Calculated properties

[GGA-PBEsol] intermetallic Sc₆Ru₂Li₃Ag (I4mm): V/N = 19 Å3/atom
[HISS] rutile SnO₂ (P4₂/mnm), +0.75% biaxial strain parallel to (100): calculated energy band gap = 4.3 eV; vs expt.: unstrained SnO2 (P42/mnm): band gap = 3.6 eV (300 K, optical)
[r2SCAN+D3(BJ)] Ti₄AsPS₄ (P2/m): E_f = -1.4 eV atom⁻¹
[r²SCAN] hafnium sulfide (HfS) (P6₃/mmc): electronic DOS in a window of about ±0.4 eV centered on the Fermi energy = 0.319 states/eV per atom